CsCrF4 (#189); r2SCAN+U; largest site-resolved magnetic moment 2.35 μB; Js 0.00 T; energy change from FM to the most stable non-FM ordering -17 meV per magnetic atom
CuZnW2O8 (#1); r2SCAN+U; volume per atom 11 A^3/atom
C6F8 (P21/c), (012) surface; r2SCAN+D4; specific surface energy 0.1 J/m²
CrPuO3 (#62); r2SCAN+U; enthalpy of formation -3.0 eV per atom
thiospinel CuTi2S4 (Fd-3m), (311) surface; DFT (r2SCAN); specific surface energy 0.7 J/m²
Na3PtO4 (#13); DFT (r2SCAN) (remark: the magnetic order is undecided); largest site-resolved magnetic moment 0.32 μB; Js 0.13 T; energy change from FM to the most stable non-FM ordering -3 meV per magnetic atom
PbGa4O7 (#31); DFT (r2SCAN); net magnetic moment μ 0.0 μB per atom
Fe3Ge (Pm-3m); PBEsol+DMFT at 600 K with a fixed double counting, paramagnetic; gap in the paramagnetic DMFT spectral function 0.0 eV; maximum DMFT instantaneous local moment √⟨m_z²⟩ 2.30 μB; largest long-lived local moment along one axis in paramagnetic DMFT 1.73 μB
Li2BaTe2 (001) (#139); DFT (r2SCAN); specific surface energy 0.5 J/m²
infinite-layer CaCuO2; PBEsol+DMFT at 600 K, paramagnetic; m*/m_band (DMFT) 2.09; Sommerfeld constant per formula unit calculated within DMFT 3.9 mJ/(mol K²); instantaneous local moment (DFT+DMFT) 0.792 μB; long-time local moment from DMFT 0.24 μB; gap in the paramagnetic DMFT spectral function 0.0 eV; vs experimental value: band gap 1.5 eV
orthorhombic silicon diselenide (#72); AFQMC on cohesion (with the RPA's size correction); AFQMC cohesive energy 3.84 eV per atom; proportion of the cohesion energy arising from correlation effects 45 %; vs experimental value: SiSe2 (phase not stated): cohesive energy 3.61 eV per atom (heats of formation)
α-alumina (#167); hybrid DFT (HSE06); computed direct band gap 8.16 eV; mass density 4.00 g/cc; energy above the convex hull of competing phases -342 meV/atom; vs experimental value: band gap 8.8 eV, density 4 g/cm³ (corundum, ruby)
Ra3RuO6 (#12); DFT (r2SCAN); mass density 8.16 g/cc; energy above the convex hull of competing phases 62 meV/atom; cohesive energy of the solid 4.90 eV per atom
LiCuIn2Se4 (#82); DFT (r2SCAN); mass density 5.05 g/cc; energy above the convex hull of competing phases 4 meV/atom; cohesive energy of the solid 3.35 eV per atom
ordered Ta0.75Nb0.25VO5 (#6); DFT (r2SCAN); enthalpy of formation -2.8 eV per atom
CaSb2O6 (calcium metaantimonate) (#60); hybrid DFT (HSE06); computed direct band gap 2.60 eV; mass density 5.52 g/cc; energy above the convex hull of competing phases 146 meV/atom
ScHf5N5 (101) (#12); DFT (r2SCAN); vacuum work function 2.6 eV
Ti2ZnAl (203) (#123); DFT (r2SCAN); vacuum work function 4.2 eV
rock-salt lanthanum monoselenide (#225); DFT (r2SCAN); net magnetic moment μ 0.0 μB per atom
Y4BiTe3 (#139); r2SCAN+rVV10; bulk elastic modulus 67 GPa
UNbC2 (R-3m), compare: elements; DFT (LDA); V_LDA 12.33 A^3/atom; E_f (LDA) -0.442 eV per atom; maximum local magnetic moment (LDA) 0.00 μB
YMnNi4 (#216); DFT (r2SCAN); enthalpy of formation -0.3 eV per atom
BaGeSe3 (#64); derived from G0W0 from HSE06; G₀W₀ quasiparticle gap opening relative to HSE06 0.62 eV
CaPbSe2 (#123); r2SCAN+rVV10; computed E_gap 0.9 eV
BaAg2Se2 (P-3m1); r2SCAN+rVV10; net magnetic moment μ 0.0 μB per atom
Ag4TeSe2 (#12); hybrid DFT (HSE06); computed E_gap 0.5 eV
Li5PS (10-11) (#194); DFT (r2SCAN); specific surface energy 0.6 J/m²
SrCu2In2 (C2/m); DFT (r2SCAN); mass density 6.53 g/cc; energy above the convex hull of competing phases 83 meV/atom; cohesive energy of the solid 3.17 eV per atom; density of states at the Fermi level 0.54 per eV per atom
B2 YRh (Pm-3m); DFT (r2SCAN); net magnetic moment μ 0.0 μB per atom
GaTi3N2 (#194); DFT (r2SCAN); bulk elastic modulus 195 GPa
GdZnGe (#194); DFT (r2SCAN); volume per atom 21 A^3/atom
BiAs (bismuth arsenide) (#160); r2SCAN+rVV10; mass density 8.46 g/cc; energy above the convex hull of competing phases -46 meV/atom; cohesive energy of the solid 2.85 eV per atom; density of states at the Fermi level 0.02 per eV per atom